{"compound": "AgRu5Y6", "system": "slab model of the (001) surface, film thickness ~7 Å, {110}-oriented with respect to the parent cubic axes, Os in place of the outermost Ru", "method": "PBEsol", "avg. NN distance r_NN [angstrom]": 2.872, "geometric thickness (center to center of the outermost atoms) [angstrom]": 5.065, "nearest-neighbour separation between a substitutional atom and the host film [angstrom]": 2.793}
{"compound": "GaCuMn", "space_group": "P63/mmc", "method": "PBEsol", "V/N [A^3/atom]": 12.7}
{"compound": "Rh5CrMg2B2", "space_group": "P4/mbm", "system": "Ga at the B position, substitution level 1/8", "method": "WC", "remark": "not the ground state; doubtful: it includes the strain energy of another functional's geometry", "ΔE_sub [eV]": 1.70}
{"compound": "rock-salt InN", "space_group": "Fm-3m", "method": "PBEsol", "V/N [A^3/atom]": 12.6, "expt.": "InN (P63mc): volume 15.39 Å³/atom (diffraction)"}
{"compound": "Bi2PbS4", "space_group": "R-3m", "method": "PET-OMAD-S (machine-learned potential)", "remark": "doubtful: it includes the strain energy of another functional's geometry", "ΔE_f [eV atom⁻¹]": -0.43}
{"compound": "Nb4Zr3N7", "space_group": "Cm", "system": "neutral vacancy on the N sublattice (site 7 of 7), 42 atoms per supercell", "method": "MS-PBEl", "mean density of states in a window of roughly ±0.4 eV centred on E_F [states/eV per atom]": 0.312}
{"compound": "Sn2Te5(010) surface", "space_group": "C2/m", "system": "10.7 Å thick", "method": "WC", "computed band gap [eV]": 0.43}
{"compound": "ScRbS2", "system": "slab model of the (11-20) surface, thickness of about 10 Å, with substitution of the outermost Rb by Na", "method": "HSE06", "ionization energy [eV]": 5.40}
{"compound": "Pd2Sc2Ge", "space_group": "C2/c", "method": "PBEsol", "Debye temperature Θ_D from the average sound velocity [K]": 318.4}
{"compound": "Hf5Ru6Sn", "space_group": "Immm", "system": "(001) surface, 6.8 Å film", "method": "optB88-vdW", "mean density of states in a window of roughly ±0.2 eV centred on E_F [states/eV per atom]": 0.747}
{"compound": "Al5Ru6Ta", "space_group": "C2/m", "system": "Ni at the Ru position (next to 7 Al, 6 Ru and 1 Ta), substitution level 1/18", "method": "HSE06", "mean density of states in a window of roughly ±0.4 eV centred on E_F [states/eV per atom]": 0.388}
{"compound": "Ga5Sr6N", "space_group": "R-3c", "system": "neutral vacancy on the Ga sublattice (3-fold site), 24 atoms per supercell", "method": "BEEF-vdW", "mean density of states in a window of roughly ±0.4 eV centred on E_F [states/eV per atom]": 0.464}